DFT results

[DFT-PBE] LaPd₂Cu (No. 63): density = 8.93 g/cm^3, E_hull (compound itself excluded from the hull) = 57 meV atom⁻¹, E_coh = 4.37 eV per atom, total density of states (TDOS) at E_F = 0.51 per eV per atom
[DFT-PBE] CaO₂H₂ (No. 62): atomic volume = 10.9 Å³ per atom; vs observed: CaO2H2 (P-3m1): volume 11.04 Å³/atom (diffraction)
[r2SCAN+U] BaFeSiO4 (Cc): total magnetic moment per atom = 0.00 μ_B/atom
[r2SCAN+U] RaFeO₃ (No. 164): ΔE_f = -2.08 eV per atom
[DFT (r2SCAN)] CdScCrO₄ (No. 115): total magnetic moment per atom = 0.00 μ_B/atom
[r2SCAN+U] Bi₂Mn₃O₉ (No. 10) (remark: the magnetic order is undecided): largest local moment = 2.65 μ_B, magnetic polarization J = 0.47 T, energy of the lowest non-ferromagnetic order relative to the ferromagnetic state = 0.0 meV per magnetic atom
[DFT (r2SCAN)] Fe₃Ti₂O₈ (No. 12): total magnetic moment per atom = 0.00 μ_B/atom
[r2SCAN+rVV10] GaS (R-3m): ΔE_f = -0.77 eV per atom; vs observed: GaS (P63/mmc): formation enthalpy -209.2 kJ/mol (298.15 K)
[DFT (r2SCAN)] CsPtO₂ (No. 12): ΔE_f = -1.06 eV per atom
[DFT (r2SCAN)] KCrCl3 (Pnma): atomic volume = 24.3 Å³ per atom
[DFT (r2SCAN)] Sc3AlN (Pm-3m): ΔE_f = -1.20 eV per atom
[hybrid DFT (HSE06)] K3VO4 (Pmn21): theoretical energy band gap = 5.55 eV
[hybrid DFT (HSE06)] Ra₂CrTaO₆ (No. 225): atomic volume = 13.5 Å³ per atom
[hybrid DFT (HSE06)] Na2Cr3Si2O8 (I4): E_g^HSE06 = 2.96 eV
[r2SCAN+rVV10] CoFeTe₂ (No. 164): total magnetic moment per atom = 0.00 μ_B/atom
[DFT (r2SCAN)] Sr₃Mn₂O₈ (No. 166): energy gain of noncollinear order over the lowest collinear state = 0.0 meV per magnetic atom, non-collinear energy gain ΔE at fixed cell and atomic positions = 0.0 meV per magnetic atom, stabilisation energy of non-coplanar magnetic order with respect to the lowest-energy planar or collinear order = 0.0 meV per magnetic atom, stabilisation energy of the lowest-energy order found (collinear or non-collinear) with respect to the candidate's own magnetic order = 0.0 meV per magnetic atom, net magnetic moment per magnetic atom with unconstrained spin directions = 0.00 μ_B, μ₀M (noncollinearity allowed) = 0.00 T